Q: What does DFT (r2SCAN) give for trigonal ordered CdS0.5Te0.5 (No. 156) (under biaxial strain of +1% in the (0001) plane)?
A: The V/N is 30 Å³/atom.

Q: What does DFT (LDA) give for hexagonal MnBN2 (No. 187)?
A: The V/N is 12 Å³/atom.

Q: What does DFT-PBEsol give for orthorhombic TaV3N4 (No. 25)?
A: The V/N is 9 Å³/atom.

Q: What does MACE-MPA-0 (machine-learned potential) give for tetragonal IrPd2NiGe2 (No. 115) (uniaxial strain ∥ [100]: -2.4%)?
A: The V/N is 15 Å³/atom.

Task: estimate the DFT-PBE result for La3YO6 (R-3) (-1% biaxial strain in the (0001) plane).
Answer: V/N 18 Å³/atom

Q: What does PET-OMat-S (machine-learned potential) give for rhombohedral MgGeN2 (magnesium germanium nitride) (No. 160) (under biaxial strain of -0.75% in the (0001) plane)?
A: The V/N is 12 Å³/atom.

Task: estimate the DFT-PBE result for tetragonal ZrMnAuIn (No. 99) (under biaxial strain of +3% in the (110) plane).
Answer: V/N 20 Å³/atom

Q: What does PET-MAD-S 1.6 (machine-learned potential) give for tetragonal TaSbO5 (No. 107) (under an applied pressure of 20 GPa)?
A: The V/N is 15 Å³/atom.

Q: What does vdW-DF-C09 give for orthorhombic Ga2AlSb3 (No. 44)?
A: The V/N is 29 Å³/atom.

Q: What does rev-vdW-DF2 give for triclinic H12CuSnN2O6 (No. 2) (under biaxial strain of +1.5% in the (100) plane)?
A: The V/N is 8 Å³/atom.
Measurements on unstrained H12CuSnN2O6 (P-1) find a volume of 7.88 Å³/atom (diffraction).

Q: What does DFT-PBE give for monoclinic NaFeO2 (sodium ferrite) (No. 12) (under biaxial strain of +2.4% in the (100) plane)?
A: The V/N is 11 Å³/atom.
Measurements on unstrained NaFeO2 (Pna21) find a volume of 13.60 Å³/atom (diffraction).

Q: What does DFT-PBE give for monoclinic Sc2InAlN4 (No. 8) (under an applied pressure of 10 GPa)?
A: The V/N is 11 Å³/atom.

Task: estimate the DFT-PBE result for orthorhombic CsRbFe4As4 (No. 65) (under biaxial strain of -2.4% in the (100) plane).
Answer: V/N 21 Å³/atom

Task: estimate the MACE-MPA-0 (machine-learned potential) result for AgCu2In (F-43m).
Answer: V/N 16 Å³/atom

Q: What does rev-vdW-DF2 give for monoclinic WV3SeTe7 (No. 6) (under biaxial strain of -0.5% in the (001) plane)?
A: The V/N is 24 Å³/atom.

Q: What does revPBE+D3(BJ) give for wurtzite AlAs (P63mc) (+1% biaxial strain in the (0001) plane)?
A: The V/N is 23 Å³/atom.
In the lab, unstrained AlAs (F-43m) shows a volume of 22.67 Å³/atom (diffraction).

Q: What does DFT (LDA) give for YInN2 (P4/mmm)?
A: The V/N is 13 Å³/atom.

Task: estimate the DFT-PBEsol result for cubic MnAuNiIn (No. 216).
Answer: V/N 15 Å³/atom

Task: estimate the MACE-MPA-0 (machine-learned potential) result for KRbAu2 (Fm-3m) (-2.4% biaxial strain in the (001) plane).
Answer: V/N 33 Å³/atom

Task: estimate the SevenNet-0 (machine-learned potential) result for cubic HgInAl (No. 216).
Answer: V/N 26 Å³/atom

Task: estimate the DFT (r2SCAN) result for ZrFe6Ge6 (P6/mmm).
Answer: V/N 14 Å³/atom
As measured, ZrFe6Ge6 (P6/mmm) has a volume of 13.59 Å³/atom (diffraction).

Task: estimate the PET-MAD-S 1.6 (machine-learned potential) result for ZnPbPSb (Pmm2).
Answer: V/N 28 Å³/atom

Task: estimate the DFT (LDA) result for orthorhombic ordered Si0.5Sn0.5 (No. 40).
Answer: V/N 26 Å³/atom

Task: estimate the PET-OMAD-S+D3(BJ) (machine-learned potential) result for orthorhombic CuGaSSe (No. 25).
Answer: V/N 19 Å³/atom

Task: estimate the DFT-PBEsol result for HgPbO3 (R32).
Answer: V/N 15 Å³/atom

Task: estimate the DFT-PBE result for In5GaP6 (P-4m2) (+2% uniaxial strain along [001]).
Answer: V/N 26 Å³/atom

Q: What does rVV10 give for orthorhombic ordered InCl0.5I0.5 (No. 38) (under biaxial strain of +2.4% in the (001) plane)?
A: The V/N is 36 Å³/atom.

Task: estimate the DFT-PBE result for tetragonal CoCuAl2 (No. 123) (under an applied pressure of 5 GPa).
Answer: V/N 12 Å³/atom

Q: What does DFT-PBE give for orthorhombic W2CoPtP2 (No. 31) (under biaxial strain of -0.5% in the (001) plane)?
A: The V/N is 13 Å³/atom.

Task: estimate the PET-OMat-S (machine-learned potential) result for VCrN2 (P63/mmc).
Answer: V/N 8 Å³/atom

Q: What does DFT-PBEsol give for rhombohedral KBe2BO3F2 (No. 167)?
A: The V/N is 12 Å³/atom.
In the lab, it shows a volume of 11.75 Å³/atom (291 K, diffraction).

Q: What does PET-OMat-S (machine-learned potential) give for rhombohedral MnOsPtGa (No. 160) (uniaxial strain ∥ [0001]: +4.5%)?
A: The V/N is 15 Å³/atom.